First-principles data

According to r2SCAN+rVV10, orthorhombic Na2HgTe2 [Ibam] has a me* (DOS) of 0.33 m0, a conduction-band effective DOS at 300 K of 4.7e+18 cm^-3, a gap to the next-higher conduction band of 1.42 eV, a hole eff. mass of 0.66 m0, an effective hole mass for density of states calculations of 0.71 m0 and a hole effective density of states (Nv) at 300 K of 1.5e+19 cm^-3.
According to r2SCAN+rVV10, Cs2PdWSe4 [Fddd] has a distance to the convex hull of 14 meV/atom, an atomization energy per atom of 4.06 eV/atom, a volumetric mass density of 5.61 g cm⁻³ and an energy of formation including the spin-orbit interaction of -0.906 eV/atom.
According to r2SCAN, tetragonal KHgIn3 [I4mm] has an average Bader charge of K of 0.76 e, an average Bader charge of Hg of -0.67 e and an average Bader charge of In of -0.03 e.
According to r2SCAN, Ca3Cu8Ga [R3m] has a spectral width of the indefinite-permittivity range of 0.00 eV and a mean imaginary part of the interband dielectric function from 800 to 2500 nm of 55.
At the r2SCAN+U shifted to the HSE06 gap level, orthorhombic Ra2UO4 [Pbam] shows a refractive index along the a axis at 589 nm of 2.20, a refractive index for 589 nm light polarised parallel to the b-axis of 2.05 and an index of refraction for c-polarized light (589 nm) of 2.11.
According to r2SCAN, monoclinic Y2PdGe [P2_1/m] has a cell volume per atom of 23.0 Å³/atom.
According to r2SCAN, Y2RhPt3In2 [P3m1] has a stiffness matrix element C11 of 199 GPa, a stiffness matrix element C12 of 122 GPa, a stiffness matrix element C13 of 97.3 GPa, a stiffness matrix element C33 of 172 GPa, a stiffness matrix element C44 of 45.5 GPa and a stiffness matrix element C14 of 2.6 GPa.
According to r2SCAN, the 155Gd Mössbauer spectrum of GdOsRhSi2 [I-4m2] has a Gd Mössbauer isomer shift with respect to a source in SmPd3 of 0.50 mm/s, a signed quadrupole coupling constant (QCC) of Gd of -5.99 mm/s, an electric field gradient Vzz at Gd of -13.6 ×10²¹ V/m² and a gadolinium electric field gradient (EFG) asymmetry parameter of 0.00.
At the r2SCAN + spin-orbit coupling level, orthorhombic C12H9InO6 [Pmc2_1] shows a valence-band spin-splitting energy of 0.00 meV and a conduction-band spin splitting of 0.00 meV.
At the r2SCAN level, monoclinic SrCuCrSe3 [P2_1/m] shows a cell volume per atom of 21.9 Å³/atom.
According to r2SCAN+rVV10, orthorhombic FrNa2BS3 [Pmmn] has an electron effective mass along a of 0.82 m0, an electron effective mass along [001] of 3.6 m0 and an electron effective mass along the b axis of 4.2 m0.
At the r2SCAN level, monoclinic Li4ScIn3Si8O24 [P2] shows a computed VBM–CBM gap of 4.86 eV.
At the r2SCAN level, KEu(SeO4)2 [P-1] shows a net spin moment of 0.50 Bohr magnetons per atom.
According to r2SCAN, tetragonal HfTiPd [I4mm] has an electric field gradient Vzz at Hf of 7.24 ×10²¹ V/m², a hafnium electric field gradient (EFG) asymmetry parameter of 0.00, an unsigned quadrupole coupling constant (QCC) of Hf of 590 MHz, a highest NQR transition frequency for Hf of 126 MHz, an electric field gradient Vzz at Ti of 1.80 ×10²¹ V/m² and a titanium electric field gradient (EFG) asymmetry parameter of 0.00.
At the r2SCAN+rVV10 level, C16H26Co2O4P2 [P-1] shows a number of electrons in occupied 3p states per P atom of 2.4, an occupied P 3p band centre relative to the VBM of -4.61 eV, a number of electrons in occupied 2p states per O atom of 4.5 and an occupied O 2p band centre relative to the VBM of -6.68 eV.
At the r2SCAN level, Sr2CuO2I [R-3m] shows a splitting of the top two valence bands of 0.00 eV.
According to r2SCAN, tetragonal Ag4Au5Sn [P4/mmm] has a mean imaginary part of the interband dielectric function from 800 to 2500 nm of 42.
According to r2SCAN+rVV10, orthorhombic SrIrSb2 [Cmcm] has a Sr 4d contribution to N(EF) in states per eV per Sr atom of 0.25, an Ir 5d contribution to N(EF) in states per eV per Ir atom of 0.44, a Sb 5s contribution to N(EF) in states per eV per Sb atom of 0.042 and a Sb 5p contribution to N(EF) in states per eV per Sb atom of 0.33.
At the r2SCAN level, orthorhombic Pd14PtIn [Amm2] shows a magnetisation μ0M of 0.20 T and a Fermi-level spin polarization of -58 %.
According to r2SCAN+U, rhombohedral SrNi2V2O8 [R-3] has a cell volume per atom of 11.9 Å³/atom. Experimentally, SrNi2V2O8 (I41cd) has a volume of 11.84 Å³/atom (diffraction).
At the r2SCAN level, tetragonal RhPt6Ag [P4/mmm] shows a mean imaginary part of the interband dielectric function from 800 to 2500 nm of 76.
According to r2SCAN, Ni2Pt3 [P-1] has a stiffness matrix element C24 of 1.9 GPa, a stiffness matrix element C25 of 4.0 GPa, a stiffness matrix element C26 of 24.5 GPa, a stiffness matrix element C34 of 15.8 GPa, a stiffness matrix element C35 of 12.7 GPa and a stiffness matrix element C36 of -20.9 GPa.
According to r2SCAN, tetragonal Zr2Ru5InSi2 [P4/mbm] has an interband ε2 at 3 eV of 21 and an interband ε2 at 5 eV of 10.
According to r2SCAN+rVV10, monoclinic C12H12N2OS [P2_1] has a number of electrons in occupied 2p states per C atom of 2.7, an occupied C 2p band centre relative to the VBM of -5.24 eV, a number of electrons in occupied 1s states per H atom of 0.6, an occupied H 1s band centre relative to the VBM of -6.32 eV, a number of electrons in occupied 2p states per O atom of 4.2 and an occupied O 2p band centre relative to the VBM of -5.74 eV.
According to r2SCAN+rVV10, monoclinic La6Sb2As3Te [C2/m] (remark: metallic, and in good metals electrons carry most of the heat) has a ratio of bulk to shear moduli (K/G) of 1.70, a longitudinal elastic wave velocity (vl) of 4.34 km/s, a transverse elastic wave velocity vt of 2.49 km/s, a vm of 2.76 km/s, a Debye temperature of 260 K and a theoretical minimum κL of 0.52 W/m-K.
According to r2SCAN+rVV10, triclinic C11H8Fe2O7Te2 [P-1] has a number of electrons in occupied 2p states per O atom of 4.4, an occupied O 2p band centre relative to the VBM of -5.81 eV, a number of electrons in occupied 5s states per Te atom of 1.8, an occupied Te 5s band centre relative to the VBM of -10.27 eV, a number of electrons in occupied 5p states per Te atom of 3.9 and an occupied Te 5p band centre relative to the VBM of -1.91 eV.
According to r2SCAN, orthorhombic MgRh2P [Cmcm] has a σ_abs/V for a small spherical nanoparticle in water at λ = 400–700 nm of 17 μm²/μm³ and a σ_abs/V for a small spherical nanoparticle in water at λ = 700–1350 nm of 8.9 μm²/μm³.
According to r2SCAN, Hf2ZrO [Cc] has a stiffness matrix element C46 of -15.8 GPa.
According to r2SCAN+rVV10, CuClF10 [P21/c] has a splitting of the top two valence bands of 0.00 eV.
According to r2SCAN+rVV10, orthorhombic LaSnBi3 [Pbcm] has an average Bader charge of La of 1.43 e, an average Bader charge of Sn of 0.10 e and an average Bader charge of Bi of -0.51 e.
According to r2SCAN + spin-orbit coupling, cubic Ni6PtSb [Fm-3m] has an orbital contribution to the Ni magnetic moment with spins oriented along the a axis of 0.029 Bohr magnetons and an orbital contribution to the Pt magnetic moment with spins oriented along the a axis of 0.077 Bohr magnetons.
At the r2SCAN level, cubic PtInBi [F-43m] shows a spectral reflectance R(λ) at 450 nm of 55 %, a spectral reflectance R(λ) at 550 nm of 59 %, a spectral reflectance R(λ) at 633 nm of 57 % and a spectral reflectance R(λ) at 650 nm of 57 %.